ordered Ta0.5Nb0.5MoS4 in Imm2 by r2SCAN (remark: doubtful) => average DOS within approximately ±0.4 eV of the Fermi level 0.331 states/eV per atom
Fe5B2Si in I4/mcm, uniaxial [001] strain of +0.75% by PBE => magnetic moment per atom 1.12 μB/atom; vs measured: unstrained Fe5B2Si (tetragonal Cr5B3-type, I4/mcm): saturation moment per atom = 1.169 μB (powder, 10 K, M(H) magnetisation)
AuCu3-type Pb3La, +2% biaxial (001) strain at constant perpendicular cell length by r2SCAN+SOC (remark: doubtful) => mean carrier speed at the Fermi energy 4.215 10⁵ m/s
PbGeSi2O8 in C2 by r2SCAN => calculated VBM–CBM gap 2.47 eV
ordered GeS0.5Se0.5, nanosheet by r2SCAN (remark: doubtful: it relaxed to a cell whose proportions differ from the given one's by over 8%; without LO-TO splitting) => highest optical phonon frequency at Γ 344 cm⁻¹
SnTaHfO6 in Imm2 by r2SCAN => enthalpy of formation -2.75 eV/atom
CdGeAs2 in Aem2, ε_biax = -0.8% in the (100) plane by r2SCAN => lattice parameter along the a axis 8.480 Å, lattice parameter b 8.315 Å, length of lattice vector c 11.46 Å, ρ_calc 5.503 g/cm^3, mean nearest-neighbour (NN) spacing 2.464 Å, smallest first-neighbour distance of cadmium 2.588 Å; vs measured: unstrained CdGeAs2 (I-42d): density = 5.61 g/cm³ (298 K, pycnometry)
PbHfZn2O6 in R3 by revPBE (remark: doubtful) => mh* (harmonic average over directions) 3.186 m_0
Ti2ZrO6 in C2, ε_biax = +0.75% in the (100) plane by PBEsol (remark: doubtful) => mh* (harmonic average over directions) 1.753 m_0
ordered Ta0.75Nb0.25C in Pmm2, uniaxial [001] strain of +1.5% by r2SCAN => calculated VBM–CBM gap 0.00 eV
Bi2Ag3SbS6 in P-3m1 by SevenNet-l3i5 (machine-learned potential) => lowest ω_opt(Γ) (< 0 if imaginary) -58.74 cm⁻¹
Mo3Ti3C4Si2 in P3m1 by PBEsol => enthalpy of formation -0.55 eV/atom